First-principles data

Formula & Symmetry & System & observed & Method & Remark & Result \\
\hline
ordered LuIn1.5Al1.5 & Pmm2, orthorhombic & - & - & WC & doubtful & D(E) averaged from about 0.2 eV below to about 0.2 eV above EF 0.375 states/eV per atom \\
TaAl & Pm-3m, cubic & - & - & EAM (force field) & - & energy relative to the CuPt-type phase 237.8 meV/atom \\
CoPt & Pmma, orthorhombic & - & CoPt (P4/mmm): formation enthalpy = -0.13 eV/atom (thermochemical compilation) & PBEsol & - & formation energy from the elements -0.1 eV per atom \\
SrPbSe2 & R-3m, rhombohedral & - & - & PBEsol & - & C13 38.17 GPa; C33 74.95 GPa; C44 41.55 GPa; ν_VRH 0.263; vL (polycrystal) 3.668 km s⁻¹; polycrystalline transverse sound velocity 2.079 km s⁻¹ \\
NaLiAl2Se4 & P4/mmm & on the lattice of NaLiSc2Se4 & - & PBE & - & D(E) averaged from about 0.2 eV below to about 0.2 eV above EF 0.443 states/eV per atom; arithmetic mean of the Voigt and Reuss shear moduli 24.16 GPa; polycrystalline Young's modulus (Hill) 60.18 GPa; C11 72.46 GPa; C12 19.43 GPa; C13 19.24 GPa \\
Au5Cu3Sn8 & C2/m, monoclinic & +0.75% biaxial strain in the (001) plane & - & MACE-MPA-0 (machine-learned potential) & - & V/N 22 Å³/atom \\
B2 PdCu & Pm-3m, cubic & at 6 GPa & - & r2SCAN & - & average vF 4.363 10⁵ m/s \\
MnCo2NiAl4 & Cmmm, orthorhombic & Cmmm order with 43% unlike pairs & - & WC & - & total magnetic moment per atom 0.1 Bohr magnetons per atom \\